At the HSEsol level, orthorhombic dichromium boride ((001) plane strained biaxially by +1.2%) shows a computed band gap of 0.00 eV. Experimentally, unstrained Cr2B (Fddd) has a band gap of 0 eV (a metal, no gap).

According to MACE-MPA-0 (machine-learned potential), K2AgAuS2 (space group P-6m2) (remark: doubtful: the cell is unstable against strain in DFT) has a shear modulus (Hill average) of 16.97 GPa, a Young's modulus (Hill average) of 43.62 GPa, an elastic constant C11 of 80.81 GPa, an elastic constant C12 of 46.53 GPa, an elastic constant C13 of 12.98 GPa and an elastic constant C33 of 37.43 GPa.

According to rev-vdW-DF2, Ta2Sn3S6Se4 (space group P3m1) (at 1.5 GPa) has a volume of 21.7 Å³ per atom.

According to DFT (PBEsol), Ag2CuInS4 (space group I-42m) ((001) plane strained biaxially by +1.6%) (remark: doubtful: the average over energy may be far from the value at the Fermi level itself, and can even change the other way) has a density of states within about 0.2 eV of the Fermi level of 0.677 states/eV per atom.

At the B1WC level, SrZnSSe (space group R3m) shows a volume of 22.2 Å³ per atom.

At the WC level, BaCa3O4 (space group Pm-3m) shows a computed band gap of 2.14 eV.

At the r²SCAN+D3(BJ) level, Hg3Bi2S2Cl8 (space group C2/m) (+1.6% (100) biaxial strain, out-of-plane dimension fixed) shows a mean electron mass of 1.34 electron masses.

At the r2SCAN meta-GGA level, Ag2ZnSnS4 (space group C2) (remark: doubtful: it includes the strain energy of another functional's geometry) shows an energy relative to the I-42m order of -20.36 meV/atom.

According to HSE06 hybrid DFT, UNi2Ge2 (space group I4/mmm) (+3% biaxial strain in the (100) plane) has a net moment of 0.00 μB per atom.

According to TASK, AgGaSO (space group C2) (remark: doubtful: a label or description may not fit the structure that was computed) has a computed band gap of 1.20 eV.

At the MACE-MPA-0 (machine-learned potential) level, MgCdY6In4 (space group P4/mmm) shows a volume of 26.9 Å³ per atom.

According to r2SCAN meta-GGA, TaCo2 (space group Cmcm) has an energy of formation of -0.02 eV per atom.

According to rVV10, ZrVS3Se (space group Pm) (+1.5% uniaxial deformation along [010]) has a computed band gap of 0.00 eV.

According to mBEEF, V10CuAu (space group C2/m) (shear strain of +4.5% between the [010] and [100] directions) has a density of states within about 0.4 eV of the Fermi level of 1.044 states/eV per atom.

At the vdW-DF2 level, LaRhPtSi2 (space group P4/nmm) shows a density of states within about 0.2 eV of the Fermi level of 0.475 states/eV per atom.

According to GW (G0W0 from HSE06), Mg2Zn2S3Se (space group R-3m) has a computed band gap of 1.40 eV.

According to r2SCAN meta-GGA, NbRu2Li (space group Fm-3m) (at the lattice parameters of NbRu2Zn) has an elastic constant C44 of 55.18 GPa, a Poisson's ratio (Hill average) of 0.342, a longitudinal speed of sound in a polycrystal of 5.349 km/s, a transverse speed of sound in a polycrystal of 2.623 km/s and an elastic Debye temperature of 359.3 K.

According to Hartree-Fock, Sb2SO6 (space group Ccce) (at the lattice parameters of Sb2SeO6) has an onset of strong absorption (10 per μm) of 10.38 eV, a reflectance at 589 nm of 7.748 %, a refractive index at 589 nm of 1.771, an extinction coefficient at 589 nm of 0.000, a refractive index at 193 nm of 1.898 and an extinction coefficient at 193 nm of 0.000.

According to DFT-LDA, CuAu-type In0.5Ga0.5P has a hole mass (harmonic mean over directions) of 0.129 m_e.

According to PET-OMAD-S (machine-learned potential), BeHg6Te7 (space group R3) has an elastic constant C44 of 12.63 GPa, a Poisson's ratio (Hill average) of 0.345, a longitudinal speed of sound in a polycrystal of 2.826 km/s, a transverse speed of sound in a polycrystal of 1.375 km/s and an elastic Debye temperature of 144.3 K.

According to r2SCAN meta-GGA, In3GaTeS3 (space group Pm) (+1% (001) biaxial strain, out-of-plane dimension fixed) has a mean distance to the nearest neighbour of 2.517 Å, a shortest distance from Ga to its first shell of neighbours of 2.329 Å and a longest distance from Ga to its first shell of neighbours of 2.705 Å.

At the r2SCAN meta-GGA level, Zr3Pt (space group Cmcm) shows a lowest optical phonon at the zone centre (negative if imaginary) of 68.09 cm⁻¹.

At the HSE06+D3 level, tetradecafluoropentacene (C22F14) (space group P21/c) (-3% (010) biaxial strain, out-of-plane dimension fixed) shows a mean distance to the nearest neighbour of 1.344 Å, a shortest distance from F to its first shell of neighbours of 1.323 Å and a longest distance from F to its first shell of neighbours of 1.337 Å.

At the DFT (PBEsol) level, Li2Al2GeO6 (space group C2/m) shows a volume of 9.1 Å³ per atom.

At the r2SCAN meta-GGA level, Zr2Pd2InP (space group I-42d) ((100) plane strained biaxially by +1.5%) shows an onset of strong absorption (10 per μm) of 1.313 eV, a reflectance at 589 nm of 50.21 %, a refractive index at 589 nm of 4.757, an extinction coefficient at 589 nm of 2.253, a refractive index at 193 nm of 1.898 and an extinction coefficient at 193 nm of 2.381.

At the HSE06+D3(BJ) level, bromoform (CHBr3) (space group P63) shows a computed smallest direct gap of 5.021 eV.

At the r2SCAN meta-GGA level, Sr4BaS5 (space group I4/mmm) shows a bulk modulus of 50 GPa.

According to PBEsol+DMFT, MoNi7 (space group Fm-3m) ((001) plane strained biaxially by -1.5%) has a largest lasting moment of a d shell in the paramagnet of 0.420 μB, a largest instantaneous moment of a d shell of 1.794 μB and a mass enhancement of the quasiparticles of 1.804.

According to r2SCAN meta-GGA, UCr2 (space group Fd-3m) has a lowest optical phonon at the zone centre (negative if imaginary) of 70.42 cm⁻¹.

According to MACE-MPA-0 (machine-learned potential), HfTaTi2O8 (space group C2/m) has a volume of 11.6 Å³ per atom.

At the PET-MAD-S 1.6 (machine-learned potential) level, Cd2Sn2Sb3P (space group C2) shows a lowest optical phonon at the zone centre (negative if imaginary) of 42.57 cm⁻¹.

According to PET-OMat-S (machine-learned potential), Ta3Mo4 (space group I4mm) has a bulk modulus of 226 GPa.